Formula & Symmetry & Case & Theory & Remark & Result & observed \\
\hline
TiPtCu$_2$ & P4/mmm & on the lattice of HfPtCu2 & r²SCAN & - & magnetic moment per atom 0.3 μB/atom & - \\
Sc$_2$InAlN$_4$ & Cmmm & - & DFT-LDA & without LO-TO splitting & highest-frequency Γ mode without LO–TO splitting 670 cm^-1 & - \\
AgCu$_2$GaO$_4$ & I-42m & - & HSE & - & calculated band gap 2.0 eV & - \\
Ag$_8$SeF$_6$ & R-3 & - & GGA-PBEsol & - & enthalpy of formation -0.7 eV per atom & - \\
LaInSe$_3$ & Pnma & - & GGA-PBEsol & - & V/N 26 Å³ per atom & - \\
K$_2$BiRuO$_6$ & Fm-3m & - & WC & - & density of states N(E) averaged over approximately E$_F$ ± 0.2 eV 0.529 states/eV per atom; spin polarization near E$_F$ 70.77 %; largest local magnetic moment (spin contribution) 0.478 μB & - \\
Ge$_6$SiC & R3m & - & GGA-PBEsol & - & min. optical phonon freq. at Γ (imag. as negative) 53.36 cm^-1 & - \\
Cs$_2$Cd$_2$SnTe$_4$ & C2/m & - & GGA-PBEsol & - & min. optical phonon freq. at Γ (imag. as negative) 35.34 cm^-1; average high-frequency dielectric constant 8.287; directionally averaged long-wavelength refractive index 2.879 & - \\
Ta$_2$W$_2$Mo & C2/m & - & r²SCAN & - & unit cell dimension a 13.26 angstrom; lattice parameter b 4.502 angstrom; lattice constant c 2.804 angstrom; volumetric mass density 16.57 g cm⁻³; avg. NN distance r$_{NN}$ 2.744 angstrom; angle between the a and c axes of the conventional cell 98.64 degrees & - \\
Au$_2$Nb$_3$ & I4/mmm & at 3 GPa & r²SCAN & - & density of states N(E) averaged over approximately E$_F$ ± 0.2 eV 0.820 states/eV per atom & - \\
In$_2$Al$_2$NSb$_3$ & Pmm2 & - & GGA-PBEsol & - & bulk modulus K 61 GPa & - \\
Ti$_3$GaC$_2$ MAX phase & - & - & PET-MAD-S 1.6 (machine-learned potential) & without LO-TO splitting & highest-frequency Γ mode without LO–TO splitting 647 cm^-1 & - \\
InGa2BN4 & Pm & - & r²SCAN & - & V/N 11 Å³ per atom & - \\
delta′-niobium nitride & - & -1.6% uniaxial strain along [0001] & GGA-PBEsol & without LO-TO splitting & highest-frequency Γ mode without LO–TO splitting 680 cm^-1 & - \\
Ga$_7$As$_6$N & I-4m2 & - & GGA-PBEsol & - & V/N 21 Å³ per atom & - \\
Ti2CAs & R-3m & - & DFT-LDA & - & density of states N(E) averaged over approximately E$_F$ ± 0.2 eV 0.768 states/eV per atom; average v$_F$ 2.990 10⁵ m/s; E − E(P63/mmc) 99.81 meV per atom; Drude ħω_p (rms average over x, y and z) 3.980 eV; in-plane Drude plasma frequency 4.715 eV; ρ$_{0λ}$ averaged over transport directions 11.52 10⁻¹⁶ Ω m² & - \\
Zr$_2$Pt$_2$GaBi & I-42d & - & GGA-PBEsol & - & bulk modulus K 138 GPa & - \\
InGaBP$_3$ & P3m1 & -3% uniaxial strain along [0001] & AM05 & - & V/N 19 Å³ per atom & - \\
dolomite CaMgC$_2$O$_6$ & R-3 & +0.5% uniaxial strain along [0001] & HSE & - & calculated lowest direct bandgap 7.627 eV & - \\
Ba3TiZr2O9 & P-3m1 & - & HSE06+BSE & - & E$_b$^exc of the direct-exciton ground state 0.549 eV; n(589 nm) with excitonic effects 2.343 & - \\
KNaRb2Se2 & P4mm & - & r²SCAN & - & median of the optical transition energies 5.477 eV & - \\
Ga$_2$PbTe$_4$ & C2/m & - & HSE12s & doubtful & calculated lowest direct bandgap 0.533 eV & - \\
K$_2$NaVO$_8$ & I-42m & - & r²SCAN & doubtful: the cell and its end members may not have kept one structure & mixing energy relative to K$_3$VO$_8$ and Na$_3$VO$_8$ in the I-42m structure 25.06 meV per atom & - \\
SrTiO3 & P21/m & - & MACE-MPA-0 (machine-learned potential) & - & V/N 17 Å³ per atom & SrTiO3 (Pm-3m): volume 11.91 Å³/atom (diffraction) \\
WInO$_4$ & P2$_1$/c & -2.4% uniaxial strain along [100] & r²SCAN & - & min. optical phonon freq. at Γ (imag. as negative) 88.80 cm^-1 & - \\
silver iodate (AgIO$_3$) & R3m & - & SevenNet-0+D3(BJ) (machine-learned potential) & doubtful: the cell is unstable against strain in DFT & single-crystal elastic constant C11 13.16 GPa; single-crystal elastic constant C12 49.29 GPa; single-crystal elastic constant C13 9.23 GPa; single-crystal elastic constant C33 42.62 GPa; single-crystal elastic constant C44 -7.39 GPa & - \\
potassium fluoride (KF) & Fm-3m & - & DD-RSH-CAM & - & calculated lowest direct bandgap 12.50 eV & band gap 10.7 eV (rocksalt) \\
RbLi2SeCl & I4mm & - & DFT-LDA & - & hole effective mass (harmonic mean over directions) 1.369 mₑ & - \\
Al$_3$N$_2$P & P31m & - & GGA-PBEsol & - & min. optical phonon freq. at Γ (imag. as negative) 164.9 cm^-1; average high-frequency dielectric constant 6.611; κ$_l$,avg (300 K) 36.20 W m-1 K-1; κ$_{lat}$ ⊥ c at 300 K 35.09 W m-1 K-1; c-axis lattice thermal conductivity at 300 K 38.41 W m-1 K-1; κ$_l$,avg (300 K, no isotope scattering) 36.21 W m-1 K-1 & - \\
BaY$_4$Ca & P4/mmm & - & SevenNet-0 (machine-learned potential) & - & enthalpy of formation 0.1 eV per atom & - \\
Al2TeSe4 & I4/m & -1% biaxial strain in the (001) plane & r²SCAN & - & elastic strain energy 0.715 meV per atom; average in-plane stress (σ$_{xx}$ + σ$_{yy}$)/2 (tensile > 0) -0.388 GPa & - \\
KTaP2 & I-42d & - & GW (G₀W₀@PBEsol) & - & calculated lowest direct bandgap 1.429 eV & - \\